Simulation summary

| crystal | space group | system | theory | volume [Å^3/atom] | experiment |
|---|---|---|---|---|---|
| hexagonal close-packed zirconium | - | - | revPBE | 23.8 | volume 23.28 Å³/atom (diffraction) |
| NbMoNi6 | P21/m | 2:2 superlattice | SCAN | 11.7 | - |
| NiCuAl2 | P4/mmm | - | PBE | 12.7 | - |
| Li2CuHgSb2 | P3m1 | 3:3 superlattice | PBEsol | 20.4 | - |